crystal	symmetry	functional	remark	volume [Å³/atom]	measured
tetragonal SrSnO₃	I4/mcm, #140	rigid-ion Morse (force field)	-	13.4	SrSnO3 (Pnma): volume = 13.13 Å³/atom (diffraction)
InGa₃As₂Sb₂	Fmm2, #42	r²SCAN	-	27.1	-
LaSn₂Pb	P4/mmm, #123	GGA-PBE	-	28.9	-
AuAg₃	P6₃/mmc, #194	EAM (force field)	-	16.9	-
Si₂SbAs₃O₁₄	P3, #143	r²SCAN	-	13.3	-
LiSrB₃S₆	Cc, #9	PBE+D3	-	20.6	volume = 20.75 Å³/atom (diffraction)
HfTiZr₂O₈	P-42m, #111	GGA-PBE	-	11.0	-
GeSi₂C₂Sn	Cm, #8	SevenNet-0 (machine-learned potential)	doubtful: it relaxed to a cell whose proportions differ from the given one's by over 8%	15.0	-
NiCo2S4	Fd-3m	PET-OMat-S (machine-learned potential)	-	14.5	-
orthorhombic LiMgN	-	MACE-MPA-0 (machine-learned potential)	-	10.6	-
Mo₃S₄SeTe	Cm, #8	PET-OMat-S+D3(BJ) (machine-learned potential)	-	19.0	-
Ge₅STe₄	Cm, #8	PET-OMat-S (machine-learned potential)	-	27.1	-
InGaP₂	Pmn2₁, #31	CHGNet 0.3.0 (machine-learned potential)	-	23.1	-
HfNbC₂	R-3m, #166	SevenNet-0 (machine-learned potential)	-	11.9	-
ScInGa2O6	Cm	MACE-MPA-0+D3(BJ) (machine-learned potential)	-	11.9	-
Co₃Cu	I4/mmm, #139	MACE-MPA-0 (machine-learned potential)	-	11.2	-